Calculated properties

With r²SCAN+rVV10, we obtain for cotunnite-type lead(II) bromide (Pnma) a density of 6.73 g/cm³, an energy above competing phases of -393 meV/atom and a cohesive energy of 3.08 eV/atom. Measurements on PbBr2 (Pnma) find a density of 6.66 g/cm³ and a cohesive energy of 2.4 eV per atom. With phonons alone in r²SCAN, at 300 K, we obtain for BaMg2Si2 (I4/mmm) a mean free path of electrons at 300 K in r2SCAN of 11.1 nm. With HSE06, we obtain for NbOCl<sub>2</sub> (niobium oxide dichloride) (Pmn2<sub>1</sub>) a theoretical band gap of 1.85 eV. With r²SCAN, we obtain for MgNaSb (F-43m) a density of 3.52 g/cm³, an energy above competing phases of 195 meV/atom and a cohesive energy of 2.24 eV/atom. With r²SCAN, we obtain for Cs2TlBiH2 (Imm2) a volume of 32.6 Å³/atom. With r²SCAN, we obtain for α-Rh<sub>2</sub>As a mean absorption of a small sphere in water from 700 to 1350 nm of 7.9 μm² per μm³ and a mean absorption of a small sphere in water from 400 to 700 nm of 17.7 μm² per μm³. Calculations on BPO<sub>4</sub> (boron phosphate) (Cm) with HSE06 yield a theoretical least direct gap of 8.45 eV, a density of 2.57 g/cm³ and an energy above competing phases of 33 meV/atom. In experiments on BPO4 (tetragonal, I-4), the density is 2.807 g/cm³ (X-ray density, hydrothermally grown). Calculations on ReAlSi (C2) with HSE06 yield a theoretical band gap of 0.87 eV. With r²SCAN, we obtain for Y3Ni3C2 (P-4m2) a theoretical band gap of 0.00 eV. With PBEsol, we obtain for Li4RhH4 (I4/m) a volume of 8.7 Å³/atom. Measurements on it find a volume of 9.18 Å³/atom (diffraction). Calculations on CsIO<sub>3</sub> (cesium iodate) (R3m) with r²SCAN yield a change of the mean refractive index with pressure of 42.62 10⁻³ per GPa, a largest stress-optic coefficient of 50.1 per TPa and a largest acousto-optic figure of merit for longitudinal sound of 76.3 10⁻¹⁵ s³/kg. Calculations on Bi<sub>2</sub>WO<sub>6</sub> (bismuth tungstate) (Pca2<sub>1</sub>) with r²SCAN yield a theoretical least direct gap of 2.57 eV. Calculations on Li<sub>2</sub>SnF<sub>6</sub> (lithium hexafluorostannate) (P-31m) with r²SCAN+rVV10 yield a density of 4.36 g/cm³, an energy above competing phases of -82 meV/atom and a cohesive energy of 4.37 eV/atom. Calculations on NaLiO2 (P63/mmc) with r²SCAN yield an energy of formation of -1.39 eV/atom. With r²SCAN+rVV10, we obtain for BaAgP3O9 (P212121) a net moment of 0.00 μB/atom. Calculations on RuCa<sub>2</sub>H<sub>6</sub> (Fm-3m) with G0W0 with spin-orbit coupling yield a theoretical band gap of 4.16 eV. Calculations on LiWO<sub>6</sub>P (P1) with r²SCAN yield an energy of formation of -2.29 eV/atom. Calculations on ZnTl<sub>2</sub>GeTe<sub>4</sub> (I-42m) with r²SCAN, of the electrons alone, at long wavelengths yield a birefringence of 0.149 and a refractive index of 3.551. With r²SCAN, we obtain for AlMo<sub>3</sub>Zr<sub>2</sub> (P6<sub>3</sub>/mmc) a density of 7.69 g/cm³, an energy above competing phases of -10 meV/atom, a cohesive energy of 5.58 eV/atom and a states at Fermi level of 0.79 per eV per atom. Calculations on Mg<sub>2</sub>TlLiTe<sub>3</sub> (P3m1) with r²SCAN+rVV10 yield a volume of 31.5 Å³/atom. With PBEsol, we obtain for PdWP<sub>8</sub> (P-31c) a mean linear thermal expansion at 300 K in the full quasi-harmonic approximation by PBEsol of 6.8 10⁻⁶/K and a share of the other modes' expansion at 300 K that stiffening modes cancel, by PBEsol of 0.0 %. Calculations on ScI3 (R-3) with r²SCAN+rVV10 yield a hole mass in the heaviest direction of 1.60 mₑ, a holes' distance to the next band at their edge of 0.02 eV, an electrons' least distance to the next band, among the states near their edge of 0.00 eV, a holes' least distance to the next band, among the states near their edge of 0.00 eV, a greatest mass of either carrier in any direction of 7.04 mₑ and a greater of the two carriers' density-of-states masses of 8.35 mₑ. With r²SCAN, we obtain for AlSi<sub>6</sub>P (R3m) a volume of 20.4 Å³/atom. Calculations on BiTl<sub>3</sub>Se<sub>3</sub> (R3m) with r²SCAN with spin-orbit coupling yield a valley splitting of the valence edge in r2SCAN of 0.000 meV. With full matrix elements in PBEsol, on HSE06's bands, we obtain for AuCsS (Cmcm) (carriers: holes) a hole mobility from full matrix elements of 8 cm²/(V s). Calculations on MgHfN2 (R-3m) with PBEsol, Reuss's bound at 300 K yield a Reuss bulk modulus at 300 K by PBEsol of 183 GPa. With r²SCAN+rVV10, we obtain for RbAsF<sub>6</sub> (rubidium hexafluoroarsenate) (R-3) a static permittivity of 4.3. With strained cells' stresses (r²SCAN+rVV10), we obtain for CsNbCl6 (R-3) (temperature: 300, bands: hse06, carriers: holes, doping: 19) a longitudinal modulus, as AMSET was given it of 27 GPa. With r²SCAN, we obtain for U2ScB6C3 (P6/mmm) a largest atomic moment of 1.56 μB, a magnetisation of 0.00 T, a size of the spin polarisation at Fermi level of 0.0 % and a lead of parallel spins over the best other order of -33 meV per magnetic atom. Calculations on I-copper tungsten sulfide (I-42m) with r²SCAN+D4 yield a density of 4.91 g/cm³ and an energy above competing phases of 29 meV/atom. Calculations on PbHgTaSb (P4/nmm) with r²SCAN yield an energy of formation of 0.02 eV/atom. Calculations on lenaite (silver iron sulfide) with r²SCAN+rVV10 yield a mean electron mass of 1.40 m_e.